Simulation summary

| formula | space group | system | functional | volume per atom [Å^3/atom] | lab value |
|---|---|---|---|---|---|
| Cr6CdGe | Pm-3 | +1.6% biaxial strain in the (001) plane | PBEsol | 12.7 | - |
| monoclinic ordered Sn0.125Si0.875 | Pm | -1.5% biaxial strain in the (001) plane | PBE | 21.7 | - |
| GeBi3InTe7 | P3m1 | at 1 GPa | rVV10 | 33.2 | - |
| rutile germanium dioxide | - | -1% biaxial strain in the (001) plane | PET-OMAD-S (machine-learned potential) | 9.3 | unstrained GeO2 (P42/mnm): volume = 9.26 Å³/atom (diffraction) |
| HfPtS4 | P2/m | - | PET-OMat-S+D3(BJ) (machine-learned potential) | 19.9 | - |
| TiSi2O6 | C2 | +0.5% biaxial strain in the (100) plane | PBE | 14.3 | - |
| trigonal HfMo3N4 | P-3m1 | -4.5% biaxial strain in the (0001) plane | r²SCAN | 9.8 | - |
| 4H-germanium | - | -1.5% biaxial strain in the (10-10) plane | PET-MAD-S 1.6 (machine-learned potential) | 22.6 | unstrained Ge (Fd-3m): volume = 22.63 Å³/atom (298 K, diffraction) |
| monoclinic Cu4SnSiO8 | P2/m | -3% biaxial strain in the (001) plane | PET-OMat-S (machine-learned potential) | 10.2 | - |
| rhombohedral CuAlSSe | R3m | - | LDA | 19.2 | - |
| Sn3Si | R3m | - | PET-MAD-S 1.6 (machine-learned potential) | 31.4 | - |
| Sn2Si | Imm2 | - | PET-OMAD-S (machine-learned potential) | 29.3 | - |
| HfTiO4 | I-4m2 | -1.2% biaxial strain in the (001) plane | PET-MAD-S 1.6 (machine-learned potential) | 12.6 | - |
| FeSi-type ruthenium monosilicide | - | - | PBE | 13.3 | - |
| tetragonal BaAl2HfO6 | P4/mmm | at 1.5 GPa | r²SCAN | 10.3 | - |
| orthorhombic Ca2Hf2SnCl5 | Immm | - | PBEsol | 23.2 | - |